DFT results

zincblende zinc telluride by DFT (PBEsol) → Poisson's ratio (Voigt–Reuss–Hill average) 0.299, speed of sound (longitudinal, polycrystalline) 3.829 km s⁻¹, polycrystalline transverse sound velocity 2.050 km s⁻¹, Debye characteristic temperature from elastic data 224.8 K; vs experiment: Poisson's ratio 0.3 (isotropic average of measured elastic constants), longitudinal speed of sound 3.8 km/s (298 K), Debye temperature 223 K
cubic LaPb3 (space group Pm-3m) by DFT (PBEsol) → Poisson's ratio (Voigt–Reuss–Hill average) 0.310, speed of sound (longitudinal, polycrystalline) 2.833 km s⁻¹, polycrystalline transverse sound velocity 1.486 km s⁻¹, Debye characteristic temperature from elastic data 160.9 K
B3 beryllium sulfide by DFT (PBEsol) → Poisson's ratio (Voigt–Reuss–Hill average) 0.223, speed of sound (longitudinal, polycrystalline) 8.782 km s⁻¹, polycrystalline transverse sound velocity 5.242 km s⁻¹, Debye characteristic temperature from elastic data 714.4 K
rocksalt rubidium chloride (space group Fm-3m) by DFT (PBE) → Poisson's ratio (Voigt–Reuss–Hill average) 0.272, speed of sound (longitudinal, polycrystalline) 3.034 km s⁻¹, polycrystalline transverse sound velocity 1.698 km s⁻¹, Debye characteristic temperature from elastic data 168.0 K; vs experiment: Poisson's ratio 0.29 (cubic, 293 K, polycrystalline average calculated from single-crystal elastic data), longitudinal speed of sound 3.093 km/s (NaCl structure, polycrystal, derived from elastic constants and density, VRH average), transverse speed of sound 1.658 km/s (rock salt, 298 K, Hill average of single-crystal elastic constants, ultrasonic pulse), Debye temperature 165 K